DFT results

crystal  space group  system  method  remark  result  experiment
CaF2  Fm-3m  -0.5% uniaxial strain along [001]  PBE+D3(BJ)  without LO-TO splitting  maximum zone-center phonon frequency (no LO-TO splitting) 324 1/cm  unstrained CaF2 (fluorite, Fm-3m): highest zone-centre phonon = 320 cm⁻¹ (Raman spectroscopy)
Nb2WVO8  #12  +0.8% equibiaxial strain in (100)  revPBE  not the ground state  net magnetic moment μ 0.20 μ_B/atom  -
CdCuO2  #160  -0.5% [0001] uniaxial strain  PBE  doubtful  spin polarization around the Fermi energy -40.66 %; stress along the uniaxial loading direction (positive for tension) -0.424 GPa  -
ordered WS1.5Se0.5  #8  -1% [010] uniaxial strain  vdW-DF-C09  -  calculated electronic band gap 0.87 eV  -
GaBP2  R3m  -  LDA  doubtful: the gap is so narrow that the bands may be inverted  electron effective mass m* 0.31 m_e  -
titanium orthosilicate  #216  -  MACE-MPA-0+D3(BJ) (machine-learned potential)  -  polycrystalline longitudinal sound velocity 8.686 km/s; v_t (polycrystal) 3.729 km/s; θ_D^el 456.7 K  -
Ru3NiSi8  #166  cell parameters taken from Co3NiSi8  PBEsol  -  mean nearest-neighbour distance 2.283 Å; ⟨d⟩ from the Ru site to its 8 NNs 2.323 Å  -
tungsten dioxydibromide  #51  +0.5% [100] uniaxial strain  rev-vdW-DF2  -  lattice parameter along the a axis 7.582 Å; lattice parameter b 8.548 Å; unit-cell parameter c 3.869 Å; density 4.974 g/cc; mean nearest-neighbour distance 2.088 Å; smallest first-neighbour distance of oxygen 1.790 Å  -
TaNb3As2Sb2  #8  -  PBEsol  -  ⟨d⟩ from the Sb site to its 6 NNs 2.788 Å  -
CdSn2GeO4  #8  external pressure of 1.5 GPa  HSE06@PBE  -  calculated E_g (direct) 1.353 eV  -
In6GaTe6Se  #160  -1% equibiaxial strain in (0001)  PBEsol  doubtful  total energy per atom referenced to zero strain 1.204 meV/atom  -
mercury  #191  -  PBE  doubtful  Drude plasma energy ħω_p averaged over directions 3.576 eV; basal-plane Drude plasma energy ħω_p 3.914 eV; Drude plasma frequency for light polarized along c 2.778 eV; ρ × λ (directional average) 39.47 10⁻¹⁶ Ω m²; in-plane ρλ product 34.55 10⁻¹⁶ Ω m²; c-axis resistivity scaling figure of merit (ρ_0λ) 55.20 10⁻¹⁶ Ω m²  -
chalcopyrite silver indium selenide  -  +2% equibiaxial strain in (001)  PBEsol  -  total energy per atom referenced to zero strain 2.741 meV/atom; avg. in-plane stress (+ = tension) 0.797 GPa  -
W4Nb  I4/mmm  -  PBEsol  -  calculated electronic band gap 0.00 eV  -
TiVO3  #148  -  MACE-MPA-0 (machine-learned potential)  not the ground state  cell volume per atom 10.9 Å3/atom  -
CrMn3Ge4  R3  -2.4% uniaxial strain along [0001]  PBE  -  cell volume per atom 13.4 Å3/atom  -
In2AlSb3  #119  -  SCAN  -  cell volume per atom 32.8 Å3/atom  -
Al2NP  #156  +1.2% [1-100] uniaxial strain  PW91  -  cell volume per atom 15.6 Å3/atom  -
Hf3N4  Fd-3m  -  PBEsol  -  cell volume per atom 13.1 Å3/atom  Hf3N4 (I-43d): volume = 10.75 Å³/atom (diffraction)
SnHfO4  #113  uniaxial ε_[110] = +3%, ε_⊥ = 0  r²SCAN  -  electron effective mass m* 0.41 m_e  -
CsRbSr2Cl6  Amm2  +0.5% biaxial strain in the (001) plane  r²SCAN  -  lattice parameter along the a axis 10.87 Å; lattice parameter b 4.350 Å; unit-cell parameter c 14.10 Å; density 3.020 g/cc; mean nearest-neighbour distance 2.987 Å; smallest first-neighbour distance of strontium 2.857 Å  -
Nb3CS2  #164  external pressure of 6 GPa  PBEsol  -  calculated electronic band gap 0.00 eV  -
germanium diselenide  -  freestanding sheet  PBE  -  mean in-plane stiffness (2D Young's modulus) 49.60 N/m  -
InGa3Se2S2  #156  +2% [11-20] uniaxial strain  HSE06@PBE  -  calculated electronic band gap 1.39 eV  -
Mg2PI  #160  -  PBE+D3(BJ)  -  frequency of the lowest Γ-point optical mode (negative values denote imaginary frequencies) 49.52 1/cm  -
rock-salt HfN  Fm-3m  at 10 GPa  LDA  -  C44 134.9 GPa; Poisson's ratio (Hill) 0.266; polycrystalline longitudinal sound velocity 6.429 km/s; v_t (polycrystal) 3.630 km/s; θ_D^el 543.8 K  HfN (Fm-3m) at ambient pressure: Poisson's ratio = 0.28 (sound velocity), Debye temperature = 421 K (calorimetric); HfN (rock salt, Fm-3m) at ambient pressure: C44 = 150 GPa
ordered InP0.5As0.5  #8  -  PBE  -  B_0 54 GPa  -
K2HF  #123  +2% equibiaxial strain in (110)  PBEsol  -  calculated E_g (direct) 3.942 eV  -
In2GaAs3  #186  -  PBE  -  energy relative to the P3m1 ordering with 33% unlike pairs 0.141 meV/atom  -
HfMo2N3  #164  -  r²SCAN+rVV10  doubtful: it includes the strain energy of another functional's geometry  formation energy -0.87 eV per atom  -
beta-lithium phosphate  -  (100)-plane biaxial strain: +1.5%, cell clamped out of plane  PBE  -  total energy per atom referenced to zero strain 1.687 meV/atom; avg. in-plane stress (+ = tension) 2.348 GPa  -
cadmium chloride  #166  -2% [11-20] uniaxial strain  r²SCAN  -  calculated E_g (direct) 4.086 eV  unstrained CdCl2 (R-3m): band gap = 6.4 eV (single crystal, near-normal-incidence reflectance)